crystal & symmetry & case & expt. & method & remark & result \\
\hline
(001)-oriented Pb2SO4F2 surface & C2/c, monoclinic & 4.1 Å thick film & - & HSE06 & - & calculated Eg^dir 6.016 eV \\
InCuMg2S4 & I-42m, tetragonal & - & - & HSE06 & - & calculated Eg^dir 2.468 eV; orientationally averaged effective hole mass (harmonic average) 0.712 m0 \\
Ga2TeSe & Pnma, orthorhombic & 2D form, layer number N = 1 & GaTe0.5Se0.5 (alloy, monoclinic, C2/m): band gap 1.8 eV (nanostructure, photoluminescence) & PBEsol+D3 & - & calculated Eg^dir 1.718 eV \\
NiO2 & P63mc & sheet, 4 layers & - & HSEsol & - & calculated Eg^dir 2.821 eV \\
GaSb & R-3m, rhombohedral & - & GaSb (F-43m): band gap 0.73 eV (298 K) & HSE06 & - & calculated Eg^dir 0.696 eV \\
Ga3InSe3S & Pm, monoclinic & 2D form, layer number N = 1 & - & LDA & - & calculated Eg^dir 1.843 eV \\
(110)-oriented PbRa2TeO6 surface & Fm-3m, cubic & 9.2 Å thick film & - & PBEsol & - & calculated Eg^dir 0.851 eV \\
(11-20)-oriented SnAlBaH surface & P3m1, trigonal & 9.1 Å thick film & - & HSE06 & - & calculated Eg^dir 0.928 eV \\
AlVO4 & C2/m & - & - & HSE06 & - & calculated Eg^dir 3.832 eV \\
(11-20)-oriented KBrF6 surface & R-3m, rhombohedral & 11.5 Å thick film & - & r²SCAN & - & calculated Eg^dir 4.063 eV \\
(001)-oriented UK2O4 surface & I4/mmm, tetragonal & 19.8 Å thick film & - & HSE12 & - & calculated Eg^dir 4.657 eV \\
SrAu2SnSe4 & I222 & (010) surface, 11.8 Å film & - & r²SCAN & - & calculated Eg^dir 1.488 eV \\
(001)-oriented InP surface & P4_2/mnm, tetragonal & 14.6 Å thick film & bulk InP (F-43m): band gap 1.34 eV (298 K) & PBEsol & - & calculated Eg^dir 0.744 eV \\
Pb7S5Se2 & P-1, triclinic & - & - & HSE06 & - & calculated Eg^dir 0.831 eV \\
(11-20)-oriented RhNaS2 surface & P-3m1, trigonal & 7.2 Å thick film & - & GW (G0W0@r2SCAN) & - & calculated Eg^dir 1.482 eV \\
(110)-oriented GaLiK2As2 surface & Cmce, orthorhombic & 9.6 Å thick film & - & r2SCAN+rVV10+SOC & - & calculated Eg^dir 1.334 eV \\
(001)-oriented TiHf2O6 surface & P4_2/mnm, tetragonal & 14.0 Å thick film & - & HISS & - & calculated Eg^dir 4.656 eV \\
Rb2O & R-3m, rhombohedral & - & - & HSE06 & - & calculated Eg^dir 1.680 eV \\
PdRa2O3 & Immm, orthorhombic & - & - & r2SCAN+SOC & doubtful: the gap is so narrow that the bands may be crossed or inverted & calculated Eg^dir 0.758 eV \\
(001)-oriented BaTeS3 surface & Pnma, orthorhombic & 22.0 Å thick film & - & HISS & - & calculated Eg^dir 3.258 eV \\
(010)-oriented Zr2N2O surface & C2/m, monoclinic & 6.4 Å thick film & - & HSE06 & - & calculated Eg^dir 2.323 eV \\
(11-20)-oriented LuSF surface & R-3m, rhombohedral & 7.8 Å thick film & - & HSE06 & - & calculated Eg^dir 3.873 eV \\
(0001)-oriented Mg3BN3 surface & P6_3/m, hexagonal & 8.9 Å thick film & - & r2SCAN+D4 & - & calculated Eg^dir 2.638 eV \\
SrInAlTe4 & - & (100) film, about 12 Å thick (on the ordered crystal's own axes) & - & LDA & - & calculated Eg^dir 1.244 eV \\
ZrSi2O6 & C2/c & (001) surface, 10.2 Å film & - & SCAN+rVV10 & - & calculated Eg^dir 4.377 eV \\
(100)-oriented Cd2STe surface & Pmn2_1, orthorhombic & 13.1 Å thick film & - & HSE06 & - & calculated Eg^dir 2.185 eV \\
KNaTl2O2 & Cm & (010) surface, 3.5 Å film & - & HISS & - & calculated Eg^dir 2.729 eV \\
Pd3Rb2S4 & Fddd, orthorhombic & - & - & HSE06 & - & calculated Eg^dir 2.417 eV \\
Sn2Ge2S3Se5 & Pm, monoclinic & 2D form, 2-layer-thick film & - & r2SCAN+rVV10 & - & calculated Eg^dir 0.598 eV \\
(101)-oriented SnBa4F10 surface & I4/m, tetragonal & 10.3 Å thick film & - & HSE06 & - & calculated Eg^dir 5.082 eV \\
PbO & P63mc & sheet, 2 layers & bulk PbO (P4/nmm): smallest direct gap 2.84 eV (300 K, optical absorption) & vdW-DF-cx & - & calculated Eg^dir 2.113 eV \\
(110)-oriented Al2PSb surface & I-42d, tetragonal & 8.2 Å thick film & - & LDA & - & calculated Eg^dir 1.226 eV \\